Computed values

formula; space group; case; experiment; theory; remark; result
Ge5Se4Te; C2/m; at 2 GPa; -; LAK; -; theoretical band gap 0.36 eV
FeSnN2; P3m1; -; -; rev-vdW-DF2; -; "volumetric mass density 6.399 g/cm3; mean nearest-neighbour distance 1.918 Å; lattice parameter a 3.126 Å; c lattice constant 6.211 Å; average distance from the Fe site to its 4 nearest neighbors 1.853 Å"
Fe2PtPd3Ni2; Amm2; under uniaxial strain of +3.6% in the [010] direction; -; EAM (force field); -; "energy relative to the unstrained structure 4.809 meV atom⁻¹; applied uniaxial stress (σ > 0 for tension) 3.424 GPa"
Th2Pd; I4/mcm; -; -; DFT (PBEsol); without LO-TO splitting; maximum zone-center phonon frequency (no LO-TO splitting) 149 cm⁻¹
CoCd3O4; Pm; -; -; DFT (PBEsol); -; "volumetric mass density 6.489 g/cm3; mean nearest-neighbour distance 2.041 Å; lattice parameter a 5.633 Å; unit-cell parameter b 3.440 Å; c lattice constant 6.077 Å; conventional-cell β 90.93 degrees"
Sn2OF2; C2/m; -2.25% uniaxial strain along [001]; "Sn2OF2 (C2/m): a = 9.296, b = 8.076, c = 5.074 Å (diffraction structure determination, on the paper's own axes); unstrained Sn2OF2 (C2/m): density 5.11 g/cm³ (single crystal, measured density)"; rev-vdW-DF2; -; "lattice parameter a 9.336 Å; unit-cell parameter b 7.939 Å; c lattice constant 5.063 Å; volumetric mass density 5.205 g/cm3; mean nearest-neighbour distance 2.133 Å; minimum first-shell distance around O 2.076 Å"
spinel CdCr2O4; Fd-3m; spins alternating (001) planes; -; DFT (PBE); -; magnetic moment 0.00 μB/atom
In3PAs2; I-4m2; -; -; PET-OMAD-S (machine-learned potential); -; K0 56 GPa
Ce2S2Te; P-3m1; -; -; SevenNet-0 (machine-learned potential); -; wavenumber of the lowest-lying optical phonon at the Brillouin zone centre (negative if imaginary) 66.66 cm⁻¹
cubic diamond (carbon); -; -; bulk modulus 450 GPa (diamond); optB88-vdW; -; K0 420 GPa
ordered Cd0.75Zn0.25Se; P3m1; under uniaxial strain of +4.5% in the [11-20] direction; -; DFT (PBEsol); -; "directionally averaged hole effective mass (harmonic mean) 0.167 m_e; energy relative to the unstrained structure 7.138 meV atom⁻¹; applied uniaxial stress (σ > 0 for tension) 1.936 GPa"
CaF2-type nickel disilicide; -; -; -; revPBE; -; "average DOS within approximately ±0.2 eV of the Fermi level 0.291 states/eV per atom; Fermi-surface average of vF 6.577 10⁵ m/s"
NbTiMo2Si8; Pm; -; -; optB88-vdW; -; average DOS within approximately ±0.4 eV of the Fermi level 0.527 states/eV per atom
LiAlSi2N4; I-4; -; -; PET-OMAD-S+D3(BJ) (machine-learned potential); -; formation enthalpy -1.40 eV per atom
L12 NbCo3; Pm-3m; at 7.5 GPa; -; optB88-vdW; -; volume per atom 11.7 Å^3/atom
CdMn2Te3; P3m1; under uniaxial strain of +1% in the [0001] direction; -; DFT (PBEsol); -; "average DOS within approximately ±0.4 eV of the Fermi level 0.304 states/eV per atom; maximum spin magnetic moment on a single atom 4.168 μB"
TaW3Mo2; Cm; under uniaxial strain of -1% in the [010] direction; -; CHGNet 0.3.0 (machine-learned potential); -; volume per atom 16.3 Å^3/atom
Zr2Si3C3Sn2; P3m1; at 2 GPa; -; DFT (PBEsol); -; average DOS within approximately ±0.2 eV of the Fermi level 0.521 states/eV per atom
PbCl2; -; sheet; -; DFT (PBEsol); -; "mean nearest-neighbour distance 2.893 Å; distance between the outermost atomic planes 2.989 Å; lattice parameter a 4.290 Å; average distance from the Pb site to its 6 nearest neighbors 2.893 Å"
In3PSb2; I-4m2; -; -; SevenNet-0 (machine-learned potential); -; "G_VRH 12.59 GPa; Hill-averaged Young's modulus 34.16 GPa; stiffness matrix element C11 54.99 GPa; stiffness matrix element C12 29.38 GPa; stiffness matrix element C13 33.59 GPa; stiffness matrix element C33 55.76 GPa"
karelianite (vanadium sesquioxide); -; +1.5% [0001]/[1-100] shear strain; -; CHGNet 0.3.0 (machine-learned potential); doubtful: it relaxed to a cell whose proportions differ from the given one's by over 8%; "energy relative to the unstrained structure 0.129 meV atom⁻¹; tangential stress 0.229 GPa"
tetragonal hafnium oxide; -; -2% equibiaxial strain in (001); unstrained HfO2 (P21/c): volume 11.53 Å³/atom (diffraction); DFT (PBEsol); -; volume per atom 10.5 Å^3/atom
Lu2ScIn9; P-3m1; -; -; DFT (PBEsol); doubtful: it includes the strain energy of another functional's geometry; formation enthalpy -0.37 eV per atom
K2PbSiTe4; C2/m; +1.5% biaxial strain in the (001) plane, other dimensions held; -; MACE-MPA-0 (machine-learned potential); -; "energy relative to the unstrained structure 2.526 meV atom⁻¹; direction-averaged in-plane stress σip (positive for tension) 0.751 GPa"